DFT results

orthorhombic YMoN2 in Pnma by Boltzmann equation in r2SCAN -> wave-like tunneling fraction of the lattice thermal conductivity at room temperature from the Boltzmann transport equation with r2SCAN 0.94 %, mean phonon Γ/ω at room temperature (r2SCAN BTE) 0.53 %
olivine-type cadmium orthogermanate in Pnma by Boltzmann equation in r2SCAN -> wave-like tunneling fraction of the lattice thermal conductivity at room temperature from the Boltzmann transport equation with r2SCAN 9.44 %, κ_L anisotropy (max/min) at room temperature from the r²SCAN phonon BTE 1.97, smallest principal value of the lattice thermal conductivity tensor at room temperature calculated with the r²SCAN functional 2.44 W/mK, mean phonon Γ/ω at room temperature (r2SCAN BTE) 3.29 %, average lattice thermal conductivity at room temperature from the Boltzmann transport equation with r2SCAN 3.79 W/mK
cubic Zr3Al2O in P4132 by Boltzmann equation in r2SCAN -> wave-like tunneling fraction of the lattice thermal conductivity at room temperature from the Boltzmann transport equation with r2SCAN 1.68 %, mode-averaged phonon linewidth normalized by frequency at room temperature with the r2SCAN meta-GGA 0.5 %
BaCu2Se2 in Pnma by Boltzmann equation in r2SCAN+rVV10 -> wave-like tunneling fraction of the lattice thermal conductivity at room temperature from the Boltzmann transport equation with r2SCAN 22.77 %, κ_L anisotropy (max/min) at room temperature from the r²SCAN phonon BTE 1.35, smallest eigenvalue of the κ_L tensor at room temperature (r2SCAN-BTE) 0.75 W/mK, mean phonon Γ/ω at room temperature (r2SCAN BTE) 6.69 %, average lattice thermal conductivity at room temperature from the Boltzmann transport equation with r2SCAN 0.87 W/mK; vs expt.: thermal conductivity = 0.68 W/(m K) (polycrystal, 94% dense, 295 K, laser flash)
AlSiO3 in P-31m by Boltzmann equation in r2SCAN+rVV10 -> wave-like tunneling fraction of the lattice thermal conductivity at room temperature from the Boltzmann transport equation with r2SCAN 1.01 %, κ_L anisotropy (max/min) at room temperature from the r²SCAN phonon BTE 1.52, smallest eigenvalue of the κ_L tensor at room temperature (r2SCAN-BTE) 47.49 W/mK, mean phonon Γ/ω at room temperature (r2SCAN BTE) 0.52 %, average lattice thermal conductivity at room temperature from the Boltzmann transport equation with r2SCAN 64.08 W/mK, r²SCAN+rVV10 κ_l,avg at room temperature and grain size d = 20 nm 12.84 W/mK
tetragonal ordered MgTe0.75Se0.25 in P-4m2 by Boltzmann equation in r2SCAN+rVV10 -> wave-like tunneling fraction of the lattice thermal conductivity at room temperature from the Boltzmann transport equation with r2SCAN 0.72 %, κ_L anisotropy (max/min) at room temperature from the r²SCAN phonon BTE 1.24, smallest eigenvalue of the κ_L tensor at room temperature (r2SCAN-BTE) 8.70 W/mK, mean phonon Γ/ω at room temperature (r2SCAN BTE) 0.78 %, average lattice thermal conductivity at room temperature from the Boltzmann transport equation with r2SCAN 10.09 W/mK
defect chalcopyrite cadmium indium selenide in I-4 by Boltzmann equation in r2SCAN+rVV10 -> wave-like tunneling fraction of the lattice thermal conductivity at room temperature from the Boltzmann transport equation with r2SCAN 1.50 %, κ_L anisotropy (max/min) at room temperature from the r²SCAN phonon BTE 1.27, smallest eigenvalue of the κ_L tensor at room temperature (r2SCAN-BTE) 3.34 W/mK, mean phonon Γ/ω at room temperature (r2SCAN BTE) 1.10 %, average lattice thermal conductivity at room temperature from the Boltzmann transport equation with r2SCAN 3.63 W/mK, r²SCAN+rVV10 κ_l,avg at room temperature and grain size d = 20 nm 1.15 W/mK
MgCdTe2 in P-4m2 by Boltzmann equation in r2SCAN+rVV10 -> wave-like tunneling fraction of the lattice thermal conductivity at room temperature from the Boltzmann transport equation with r2SCAN 0.90 %, κ_L anisotropy (max/min) at room temperature from the r²SCAN phonon BTE 1.14, smallest eigenvalue of the κ_L tensor at room temperature (r2SCAN-BTE) 4.85 W/mK, mean phonon Γ/ω at room temperature (r2SCAN BTE) 1.33 %, direction-averaged lattice thermal conductivity κ_L at room temperature from dispersion-corrected r2SCAN 5.29 W/mK
ZnIn2SnSb4 in I-42m by Boltzmann equation in r2SCAN -> wave-like tunneling fraction of the lattice thermal conductivity at room temperature from the Boltzmann transport equation with r2SCAN 0.79 %, mean phonon Γ/ω at room temperature (r2SCAN BTE) 0.91 %
tetragonal CuIn5Te8 in P-42m by Boltzmann equation in r2SCAN+rVV10 -> wave-like tunneling fraction of the lattice thermal conductivity at room temperature from the Boltzmann transport equation with r2SCAN 3.77 %, κ_L anisotropy (max/min) at room temperature from the r²SCAN phonon BTE 1.19, smallest eigenvalue of the κ_L tensor at room temperature (r2SCAN-BTE) 2.07 W/mK, mean phonon Γ/ω at room temperature (r2SCAN BTE) 1.85 %, average lattice thermal conductivity at room temperature from the Boltzmann transport equation with r2SCAN 2.33 W/mK
tetragonal AgHg2AlTe4 in I-42m by Boltzmann equation in r2SCAN -> wave-like tunneling fraction of the lattice thermal conductivity at room temperature from the Boltzmann transport equation with r2SCAN 12.75 %, κ_L anisotropy (max/min) at room temperature from the r²SCAN phonon BTE 1.13, smallest eigenvalue of the κ_L tensor at room temperature (r2SCAN-BTE) 0.63 W/mK, mean phonon Γ/ω at room temperature (r2SCAN BTE) 7.18 %, average lattice thermal conductivity at room temperature from the Boltzmann transport equation with r2SCAN 0.68 W/mK, r2SCAN orientationally averaged lattice thermal conductivity κ_lat for 20 nm grains at room temperature 0.323 W/mK
YSbO4 in P-1 by Boltzmann equation in r2SCAN -> wave-like tunneling fraction of the lattice thermal conductivity at room temperature from the Boltzmann transport equation with r2SCAN 7.72 %, κ_L anisotropy (max/min) at room temperature from the r²SCAN phonon BTE 1.49, smallest eigenvalue of the κ_L tensor at room temperature (r2SCAN-BTE) 4.34 W/mK, mean phonon Γ/ω at room temperature (r2SCAN BTE) 1.49 %, orientationally averaged κ_lat at room temperature from r2SCAN 5.61 W/mK